DFT results

With PET-OMat-S (machine-learned potential), we obtain for Na2BiSbO6 [R3] (+1% biaxial strain in the (0001) plane) an atomic volume of 15 Å^3/atom.
Calculations on AlEu2Hg [Fm-3m, #225] with DFT (PBE) yield an atomic volume of 28 Å^3/atom.
Calculations on F12Mg4NaRb3 [Im-3m, #229] (biaxial ε∥ = +0.75%, (111) plane) with DFT (PBE) yield an atomic volume of 14 Å^3/atom.
Calculations on Al5As6Ga2InSb2 [Pm, #6] with DFT (PBEsol) yield an atomic volume of 25 Å^3/atom.
Calculations on S3Sn2Te [P3m1, #156] with PBE+D3(BJ) yield an atomic volume of 24 Å^3/atom.
Calculations on calcite-type titanium borate [R-3c, #167] with CHGNet 0.3.0 (machine-learned potential) yield an atomic volume of 10 Å^3/atom. In the lab, it shows a volume of 9.42 Å³/atom (diffraction).
With DFT-LDA, we obtain for C5GeSi4 [I-4m2, #119] (+2.4% [110] uniaxial strain) an atomic volume of 10 Å^3/atom.
Calculations on GeMoSi7W3 [Pmm2, #25] with PET-MAD-S 1.6 (machine-learned potential) yield an atomic volume of 14 Å^3/atom.